r²SCAN+rVV10 gives orthorhombic VO2F in P2_12_12_1 a mean atomic volume of 11.7 A^3/atom.
r²SCAN+U gives cubic VMgO2 in Fd-3m a mean atomic volume of 9.7 A^3/atom.
r²SCAN predicts that orthorhombic Sc3BaO5 in Cmcm has a mean atomic volume of 13.0 A^3/atom.
r²SCAN+rVV10 gives tetragonal La3CsTeSe2 in P4/nmm a mean atomic volume of 38.5 A^3/atom.
r²SCAN gives monoclinic RhAlLa2O6 in P2_1/c a mean atomic volume of 11.7 A^3/atom.
r²SCAN predicts that rhombohedral B9C2N9 in R3m has a mean atomic volume of 5.9 A^3/atom.
r²SCAN+rVV10 predicts that monoclinic TcTi2Zr4HfSe16 in C2/m has a mean atomic volume of 24.3 A^3/atom.
r²SCAN gives Sm2RhCu in P21/m a mean atomic volume of 22.3 A^3/atom.
r²SCAN+rVV10 predicts that orthorhombic AlZn3NaS5 in P2_12_12_1 has a mean atomic volume of 19.6 A^3/atom.
r²SCAN predicts that rhombohedral Th3Sc8Cs3Se16 in R-3m has a mean atomic volume of 27.5 A^3/atom.
r²SCANh predicts that trigonal W2HgSe2S2 in P-3m1 has a mean atomic volume of 21.4 A^3/atom.
GGA-PBEsol predicts that orthorhombic Cu2BaO4 in Pnma has a mean atomic volume of 15.4 A^3/atom.
r²SCAN predicts that trigonal Y3CaSi8CN13 in P3 has a mean atomic volume of 11.6 A^3/atom.
r²SCAN predicts that monoclinic Be4ZnO5 in P2_1 has a mean atomic volume of 7.7 A^3/atom.
r²SCAN gives rhombohedral Zn3TeO6 in R-3 a mean atomic volume of 11.2 A^3/atom. As measured, Zn3TeO6 (C2/c) has a volume of 11.32 Å³/atom (293 K, diffraction).
r²SCAN predicts that tetragonal Fe2MnS4 in I-4 has a mean atomic volume of 21.3 A^3/atom.